Al₃PAs₂ (I-4m2) | HSE06@PBE | calculated band gap 2.1 eV
HfZr₂VS₈ (hafnium zirconium vanadium sulfide) (P-4m2) | MACE-MPA-0 (machine-learned potential) | ΔHf -1.1 eV atom⁻¹
Tl₂CdSnTe₄ (thallium cadmium tin telluride) (I-42m), ε_[110] = +1.5%, uniaxial | MS2 | orientationally averaged effective hole mass (harmonic average) 0.456 m0
NbW₂SiGe₅ (Cm) | PET-MAD-S 1.6 (machine-learned potential) | atomic volume 15 Å³/atom
ordered K₀.₇₅Na₀.₂₅CuMoN₂ (I-4m2) | GGA-PBE (remark: doubtful) | distance from N to its farthest first-shell neighbor 2.180 Å
hcp elemental lithium | GGA-PBEsol | density of states within about 0.2 eV of the Fermi energy 0.488 states/eV per atom | avg. Fermi velocity vF 7.674 10⁵ m/s | direction-averaged Drude plasma frequency 6.589 eV | intraband plasma frequency ωp (E ∥ ab) 6.586 eV | intraband plasma energy for polarisation parallel to the c axis 6.595 eV | direction-averaged resistivity scaling figure of merit (ρ0λ) 9.425 10⁻¹⁶ Ω m² [experiment: Li (Im-3m): plasma energy 6.4 eV (Drude fit to optical data)]
Ni3Cu2Al5 (P4/mmm), -3% uniaxial strain along [110] | GGA-PBEsol (remark: doubtful: the k-mesh, or the interpolation on it, may be too coarse) | density of states within about 0.2 eV of the Fermi energy 0.268 states/eV per atom
rhodochrosite (manganous carbonate) (R-3c), biaxially strained by -1% in the (10-10) plane | r2SCAN meta-GGA | magnetic moment per atom 0.0 μ_B/atom
Ga₆Al₂NAs₇ (P3m1) | GGA-PBEsol | ΔHf -0.3 eV atom⁻¹
Ru-Sn compound RuSn₂ (I4/mcm), under 5 GPa pressure | PET-MAD-S 1.6 (machine-learned potential) | atomic volume 19 Å³/atom [experiment: RuSn2 (I4/mcm) at ambient pressure: volume 19.37 Å³/atom (diffraction)]
Mn-Co-Ga-Pb compound Mn₃Co₃GaPb (P4mm) | GGA-PBEsol | atomic volume 13 Å³/atom
ordered Sn₀.₂₅Ge₀.₇₅O₂ (Immm) | HSE06@PBE | calculated lowest direct bandgap 2.998 eV